Simulation summary

alpha-lithium aluminate was studied in r²SCAN, where its V/N equals 8 Å^3/atom. In experiments on LiAlO2 (P41212), the volume is 10.52 Å³/atom (diffraction).